According to DFT-LDA, CuSbBr2I2 (P2/m) (at 1.5 GPa) has a volume of 27 Å³ per atom.
According to PET-OMat-S (machine-learned potential), InGaAlN3 (Imm2) has a shear modulus (Hill average) of 88.43 GPa, a Young's modulus (Hill average) of 223.1 GPa, a Poisson's ratio (Hill average) of 0.262, a Vickers hardness (empirical estimate) of 13.35 GPa, a longitudinal speed of sound in a polycrystal of 7.031 km/s and a transverse speed of sound in a polycrystal of 3.995 km/s.
At the GFN1-xTB (tight binding) level, ZrSi4GeN8 (I-4) ((001) in-plane biaxial strain of +1.6%, no out-of-plane cell relaxation) shows a calculated smallest direct gap of 1.924 eV.
According to r2SCAN+D3(BJ), ScB7N8 (P-6m2) has a density of 2.453 g/cm³, a mean distance to the nearest neighbour of 1.549 Å, a lattice constant a of 2.683 Å, a lattice constant c of 25.27 Å and a mean distance from the Sc site to its 3 nearest neighbours of 1.549 Å.
At the PET-OMat-S (machine-learned potential) level, B3AlP2As2 (R3m) shows a bulk modulus of 107 GPa.
At the GFN1-xTB (tight binding) level, β-CuBr (P63mc) shows a volume of 25 Å³ per atom. Experiment gives it a volume of 23.77 Å³/atom (diffraction).
According to GGA-PBEsol, α-Cs3Sb2Cl9 (P321) has an energy of formation of -1.5 eV per atom.
At the PBEsol+D3 level, Cd5ZnO6 (P-3m1) (+3% equibiaxial strain in (0001)) shows a volume of 13 Å³ per atom.